- Ti3AlC [Pm-3m]: r2SCAN meta-GGA modulus of rigidity (G) 109 GPa, Young's modulus of elasticity 266 GPa; vs measured: shear modulus = 83.4 GPa (powder), Young's modulus = 208.9 GPa (powder)
- Tm₃Mn₃Ga₂Si [P-62m]: r2SCAN meta-GGA modulus of rigidity (G) 60 GPa, Young's modulus of elasticity 145 GPa
- Ca₂P₂S₆ [P2₁/c]: r2SCAN+rVV10 modulus of rigidity (G) 22 GPa, Young's modulus of elasticity 56 GPa
- Zr₂Rh₅Ga [P4/mmm]: r2SCAN meta-GGA modulus of rigidity (G) 97 GPa, Young's modulus of elasticity 253 GPa
- HfCoSi [Pnma]: r2SCAN meta-GGA modulus of rigidity (G) 106 GPa, Young's modulus of elasticity 265 GPa
- ThZn₃ [P6₃/mmc]: r2SCAN meta-GGA modulus of rigidity (G) 27.8 GPa, Young's modulus of elasticity 75.7 GPa
- Ti₄GeC₂ [Cmcm]: r2SCAN meta-GGA modulus of rigidity (G) 118 GPa, Young's modulus of elasticity 292 GPa
- iron diboride (FeB₂) [Pnma]: DFT (PBEsol) modulus of rigidity (G) 249 GPa, Young's modulus of elasticity 597 GPa
- clinopyroxene cobalt metagermanate: r2SCAN meta-GGA modulus of rigidity (G) 57 GPa, Young's modulus of elasticity 150 GPa
- Ce2Ru2Sn [Cmmm]: r2SCAN meta-GGA modulus of rigidity (G) 35 GPa, Young's modulus of elasticity 95 GPa
- Ni₇As [Fm-3m]: r2SCAN meta-GGA modulus of rigidity (G) 82 GPa, Young's modulus of elasticity 217 GPa
- Y6Ir5 [Immm]: r2SCAN meta-GGA modulus of rigidity (G) 47 GPa, Young's modulus of elasticity 125 GPa
- MgZr₂H₆ [P-3m1]: r2SCAN meta-GGA modulus of rigidity (G) 52 GPa, Young's modulus of elasticity 134 GPa
- antifluorite lithium telluride [Fm-3m]: r2SCAN+rVV10 modulus of rigidity (G) 20 GPa, Young's modulus of elasticity 49 GPa
- β-metaboric acid: r2SCAN+rVV10 modulus of rigidity (G) 26 GPa, Young's modulus of elasticity 61 GPa
- In₅Se₆ [C2/m]: r2SCAN+rVV10 modulus of rigidity (G) 26.4 GPa, Young's modulus of elasticity 68 GPa
- Mn₂TiSe₄ [Cm]: r2SCAN meta-GGA modulus of rigidity (G) 28 GPa, Young's modulus of elasticity 71 GPa
- SrCaAl₂Si₂N₆ [P1]: r2SCAN meta-GGA modulus of rigidity (G) 100 GPa, Young's modulus of elasticity 251 GPa
- LaIn₅ [Cmmm]: r2SCAN meta-GGA modulus of rigidity (G) 17 GPa, Young's modulus of elasticity 47 GPa
- RbAg2Br3 [Cmcm]: r2SCAN+rVV10 modulus of rigidity (G) 5 GPa, Young's modulus of elasticity 15 GPa
- Na₃Nd₅Se₈ [R-3m]: r2SCAN meta-GGA modulus of rigidity (G) 31.8 GPa, Young's modulus of elasticity 79 GPa
- Sm₂Co₂Ga [Immm]: DFT (PBEsol) modulus of rigidity (G) 30 GPa, Young's modulus of elasticity 83 GPa
- antiperovskite Sr3SbN [Pm-3m]: r2SCAN meta-GGA modulus of rigidity (G) 42 GPa, Young's modulus of elasticity 98 GPa
- SrSbF5 [Pbcm]: r2SCAN meta-GGA modulus of rigidity (G) 21 GPa, Young's modulus of elasticity 55 GPa
- ScNi₅ [F-43m]: r2SCAN meta-GGA modulus of rigidity (G) 87 GPa, Young's modulus of elasticity 224 GPa
- Ga₂VO₄ [Imma]: r2SCAN+U+rVV10 modulus of rigidity (G) 83 GPa, Young's modulus of elasticity 218 GPa
- argyrodite Li₆O(PO₄)Cl: r2SCAN meta-GGA modulus of rigidity (G) 29 GPa, Young's modulus of elasticity 76 GPa
- CsMgAs [P4/nmm]: r2SCAN+rVV10 modulus of rigidity (G) 19 GPa, Young's modulus of elasticity 46 GPa
- yttrium sesquitelluride (Y₂Te₃) [Fddd]: r2SCAN meta-GGA modulus of rigidity (G) 22.1 GPa, Young's modulus of elasticity 54 GPa
- MgGa2S4 [I-4]: r2SCAN+rVV10 modulus of rigidity (G) 24 GPa, Young's modulus of elasticity 62 GPa
- KCo2Se2 [I4/mmm]: r2SCAN meta-GGA modulus of rigidity (G) 25 GPa, Young's modulus of elasticity 62 GPa
- Tl₄SiS₄ [Cc]: r2SCAN meta-GGA modulus of rigidity (G) 7 GPa, Young's modulus of elasticity 18 GPa